First-principles data

BeCN2 [I-4m2] by DFT-LDA → theoretical energy band gap 3.44 eV
AuTiZn4 [P6/mmm] by HSE06 hybrid DFT → theoretical energy band gap 0.00 eV
MgSe2Te3Zn4 [I-4m2], -1.2% uniaxial strain along [001] by HISS+SOC → theoretical energy band gap 2.18 eV
La6Al2O [Fm-3m], -0.75% uniaxial strain along [110] by HSE06 hybrid DFT → theoretical energy band gap 0.00 eV
alpha-Ti [P63/mmc], +2.4% biaxial strain in the (10-10) plane, other dimensions held by HSE06 hybrid DFT → theoretical energy band gap 0.00 eV; vs expt.: unstrained Ti (P63/mmc): band gap = 0 eV (a metal, no gap)
Si2GeSn [P3m1], -3% biaxial strain in the (10-10) plane, other dimensions held by HSE06 hybrid DFT → theoretical energy band gap 0.00 eV
CaO3Zr [Pm-3m], on the lattice of CaGeO3 by HSE06 hybrid DFT → theoretical energy band gap 4.87 eV
TaNb2Mo5 [I4/mmm], -1.5% biaxial strain in the (001) plane by HSE06 hybrid DFT → theoretical energy band gap 0.00 eV
Mn3Mo [Immm], -1.6% biaxial strain in the (001) plane by PBEsol+SOC → theoretical energy band gap 0.00 eV
O4Sn3 [P2_1/c], +1.2% biaxial strain in the (100) plane by TASK → theoretical energy band gap 2.98 eV; vs expt.: O4Sn3 (P21/c): band gap = 2.61 eV (nanostructure, diffuse reflectance)
AlB2Mn2 MAB phase, +2% uniaxial strain along [100] by DFT-LDA → theoretical energy band gap 0.00 eV; vs expt.: unstrained AlB2Mn2 (Cmmm): band gap = 0 eV (metallic, no gap)
Ni5Sn [C2/m] by HSE06 hybrid DFT → theoretical energy band gap 0.00 eV
NbS4Se [C2/c] by EV93 → theoretical energy band gap 0.00 eV
AlO6Pb2Ta [Fm-3m] by DD-r2SCANH → theoretical energy band gap 4.18 eV
La3YS8 [P1] by rev-vdW-DF2 → theoretical energy band gap 1.68 eV
CuRhZn2 [P4mm] by r2SCAN+SOC → theoretical energy band gap 0.00 eV